How well do first-principles methods describe rock-salt ZrN (Fm-3m)?

### Volume
| source | value | notes |
|---|---|---|
| rev-vdW-DF2 | 12.01 Å³/atom | calculated |
| r2SCAN+D4 | 11.98 Å³/atom | calculated |
| PBE0 | 11.87 Å³/atom | calculated |
| hybrid DFT (HSE06) | 11.87 Å³/atom | calculated |
| SevenNet-l3i5 (machine-learned potential) | 12.28 Å³/atom | calculated |
| BLYP | 12.57 Å³/atom | calculated |
| DFT (LDA) | 11.58 Å³/atom | calculated |
| DFT (r2SCAN) | 12.06 Å³/atom | calculated |
| r2SCANh | 11.98 Å³/atom | calculated |
| PW91 | 12.17 Å³/atom | calculated |
| DFT-PBEsol | 11.79 Å³/atom | calculated |
| CHGNet 0.3.0 (machine-learned potential) | 12.28 Å³/atom | calculated |
| revPBE+D3 | 11.72 Å³/atom | calculated |
| BEEF-vdW | 12.19 Å³/atom | calculated |
| measured | 11.99 Å³/atom | diffraction |

### Thermal expansion at 300 K
| source | value | notes |
|---|---|---|
| a learned potential, quasi-harmonic to first order, on a structure that the potential relaxed and DFT didn't | 6.1 10⁻⁶/K | calculated |
| DFT (LDA) | 5.807 10⁻⁶/K | calculated |
| PBEsol, quasi-harmonic to first order | 6.4 10⁻⁶/K | calculated |
| r2SCAN, quasi-harmonic to first order | 6.7 10⁻⁶/K | calculated |
| DFT-PBEsol | 6.1 10⁻⁶/K | calculated |
| DFT (r2SCAN) | 6.9 10⁻⁶/K | calculated |
| PET-OMAD-S (machine-learned potential) | 6.803 10⁻⁶/K | calculated |
| measured | 7.24 10⁻⁶/K | fcc |
| measured | 7.3 10⁻⁶/K | fcc |

### Formation energy
| source | value | notes |
|---|---|---|
| PBE+SOC | -1.995 eV/atom | calculated |
| the RPA on formation and cohesion (on PBE's orbitals) | -1.83 eV/atom | calculated |
| r2SCAN-L | -1.853 eV/atom | calculated |
| vdW-DF | -1.957 eV/atom | calculated |
| PBE0 | -1.833 eV/atom | calculated |
| PET-OMat (a learned potential that was trained on PBE), at its own relaxed structure and not DFT's | -1.757 eV/atom | calculated |
| r2SCAN+D3 | -2.012 eV/atom | calculated |
| PBEsol+SOC | -1.97 eV/atom | calculated |
| DFT (r2SCAN) | -1.941 eV/atom | calculated |
| vdW-DF2 | -1.699 eV/atom | calculated |
| DFT-PBEsol | -1.969 eV/atom | calculated |
| TPSS | -1.86 eV/atom | calculated |
| hybrid DFT (HSE06) | -1.85 eV/atom | calculated |
| r2SCANh | -1.944 eV/atom | calculated |
| measured | -364.9 kJ/mol, or -1.891 eV/atom | formation enthalpy, NaCl type, 298 K |
| measured | -87 kcal/mol, or -1.89 eV/atom | formation enthalpy, 298 K |
| measured | -365.3 kJ/mol, or -1.8928 eV/atom | formation enthalpy, 298.15 K |
| measured | -368.2 kJ/mol, or -1.908 eV/atom | formation enthalpy, cubic, 298 K |